Formula & Space group & Method & Result & expt. \\
\hline
Cd1 Se4 Sn1 Tl2 & I-42m & HSE06 & lattice constant a 8.202 Å; c lattice constant 6.951 Å & a = 8.048, c = 6.857 Å (X-ray diffraction) \\
NaLuS2 & R-3m & BEEF-vdW & lattice constant a 3.919 Å; c lattice constant 19.978 Å & a = 3.891, c = 19.85 Å (300 K, diffraction) \\
Sr(OH)2 & Pnma & PBEsol & lattice constant a 9.783 Å; lattice parameter b 3.880 Å; c lattice constant 5.922 Å & - \\
PrAlO3 & R-3c & HSEsol & lattice constant a 5.308 Å; c lattice constant 12.870 Å & a = 5.35, c = 13.047 Å (diffraction) \\
zinc blende cadmium selenide & - & SCAN & lattice constant a 6.114 Å & a = 6.077 Å (zinc blende, perpendicular to surface, X-ray diffraction) \\
Ir1 Mn1 Sn1 & F-43m & PBE & lattice constant a 6.147 Å & a = 6.182 Å (diffraction) \\
MnP-type palladium monogermanide & - & revPBE+D3 & lattice constant a 5.769 Å; lattice parameter b 3.464 Å; c lattice constant 6.262 Å & a = 5.782, b = 3.481, c = 6.259 Å (diffraction, on the paper's own axes) \\
tetragonal potassium azide & - & PBEsol & lattice constant a 6.065 Å; c lattice constant 7.044 Å & a = 6.106, c = 7.07 Å \\
orthorhombic PdS2 & Pbca & OFR2 & lattice constant a 5.457 Å; lattice parameter b 5.547 Å; c lattice constant 7.696 Å & a = 5.46, b = 5.541, c = 7.531 Å (diffraction, on the paper's own axes) \\
W10O29 & P2/m & SCAN & lattice constant a 12.148 Å; lattice parameter b 3.756 Å; c lattice constant 23.621 Å; unit cell parameter beta 94.95 ° & a = 12.08, b = 3.782, c = 23.62 Å (polycrystal, powder X-ray diffraction, on the paper's own axes) \\
Ag1 Cs2 F4 & Cmce & revTPSS & lattice constant a 14.363 Å; lattice parameter b 6.519 Å; c lattice constant 6.516 Å & - \\
Ho1 Ir1 & Pm-3m & revPBE+D3 & lattice constant a 3.360 Å & a = 3.383 Å (CsCl type) \\